Within r2SCAN+rVV10, Rb2RuBr4F2 [I4/mmm] is found to have a formation energy of -1.63 eV/atom.

Within hybrid DFT (HSE06), PbGeO3 [Pm-3m] is found to have a formation energy of -1.29 eV/atom.

Within r2SCAN+rVV10, CsBa2LaS4 [Cmmm] is found to have a formation energy of -2.31 eV/atom.

Within DFT (r2SCAN), Gd3Si2H4 [Cmmm] is found to have a formation energy of -0.76 eV/atom.

Within DFT (r2SCAN), Ca3Rh4Ge4 [I-43m] is found to have a formation energy of -0.83 eV/atom.

Within DFT (r2SCAN), Pt2SnSi [P2_12_12_1] is found to have a formation energy of -0.61 eV/atom.

half-Heusler MgNiSb was studied in DFT-PBEsol, where its formation energy equals -0.42 eV/atom.

CsOCN [Ima2] was studied in DFT (r2SCAN), where its formation energy equals -1.09 eV/atom.

HfAuGa [P-6m2] was studied in DFT-PBE, where its formation energy equals -0.51 eV/atom.

Na2BeC4 [I-42d] was studied in DFT-PBEsol, where its formation energy equals 0.34 eV/atom.

MgMn2Ni3As3 [Imm2] was studied in DFT (r2SCAN), where its formation energy equals -0.42 eV/atom.

KNiF2 [P4/mmm] was studied in DFT (r2SCAN), where its formation energy equals -2.06 eV/atom.

Within DFT-PBE, La2Co13Si4 [C2/m] is found to have a formation energy of -0.27 eV/atom.

TaBe2C2 [P-3m1] (spin polarisation off) was studied in DFT (r2SCAN), where its formation energy equals -0.43 eV/atom.

Ni2MnGa [C2/m] was studied in DFT (r2SCAN), where its formation energy equals -0.39 eV/atom. In experiments on Ni2MnGa (Fm-3m), the formation enthalpy is -119 kJ/mol (give or take 0.04, by high-temperature direct reaction calorimetry).

Within DFT (r2SCAN), Ba2Ga3Si [P6/mmm] is found to have a formation energy of -0.58 eV/atom.